First-principles data

willemite-II Si3N4 in I-43d
functional: GGA-PBE
remark: doubtful: the k-points may have missed a band edge, or a crossing of bands
mean electron effective mass: 0.83 electron masses
measured: Si3N4 (amorphous): electron mass = 0.5 m_e (film, approximate value)

germanium(II) sulfide (GeS), freestanding sheet, in-plane uniaxial ε = -0.8%, ⊥ shortest lattice translation
functional: LDA
hole mass (harmonic mean over directions): 0.178 m_e

ScCo4Si in P-6m2, -1.2% biaxial strain in the (0001) plane
functional: GGA-PBE
density of states within about 0.2 eV of the Fermi level: 1.171 states/eV per atom
spin polarisation near the Fermi level: -56.41 %
largest spin moment on one atom: 1.310 μB
energy relative to the unstrained cell: 3.303 meV/atom
mean in-plane stress, positive in tension: -3.017 GPa

LaAgHf2O6 in P4/mmm, at a pressure of 8 GPa
functional: CHGNet 0.3.0 (machine-learned potential)
volume: 13 Å³ per atom

KNbO2S in P4mm
functional: GGA-PBE
lattice constant a: 3.849 Å
lattice constant c: 6.407 Å
density: 3.431 g/cm³
mean distance to the nearest neighbour: 2.207 Å
shortest distance from K to its first shell of neighbours: 2.826 Å
longest distance from K to its first shell of neighbours: 3.153 Å

FeCo6Ni in Pm
functional: GGA-PBEsol
mean distance from the Fe site to its 12 nearest neighbours: 2.464 Å

ordered In0.5Ga0.5Te in P-6m2
functional: PBE0@PBE
theoretical smallest direct gap: 1.470 eV

ordered In0.5Al0.5YN2 in P-4m2
functional: HSEsol
theoretical band gap: 1.2 eV

hafnium(IV) telluride (HfTe2) in P-3m1
functional: vdW-DF-C09
remark: doubtful
Drude plasma energy (in the basal plane): 3.149 eV

MnFe2 in C2/m, uniaxial [001] strain of +1.2%
functional: LDA
net magnetic moment: 0.0 μB per atom

germanium(II) selenide (GeSe) in F-43m
functional: LDA+SOC
theoretical band gap: 0.0 eV
measured: GeSe (orthorhombic, Pnma): band gap = 1.16 eV

HfSnS4 in Pmmn
functional: PW91
theoretical smallest direct gap: 0.851 eV

K2TaNbO6 in R3m
functional: PBE0@PBE
theoretical smallest direct gap: 4.760 eV

hcp Rh in P63/mmc
functional: revPBE
remark: without LO-TO splitting
highest zone-center phonon frequency: 231 cm⁻¹

NaGa3Al in P6/mmm
functional: r²SCAN
density: 4.538 g/cm³
mean distance to the nearest neighbour: 2.802 Å
lattice constant a: 5.552 Å
lattice constant c: 7.103 Å
mean distance from the Ga site to its 2 nearest neighbours: 2.715 Å

orthorhombic strontium zirconium trioxide in Pnma, uniaxial [010] strain of +0.75%
functional: rev-vdW-DF2
volume: 14 Å³ per atom
measured: unstrained SrZrO3 (Pnma): volume = 13.79 Å³/atom (diffraction)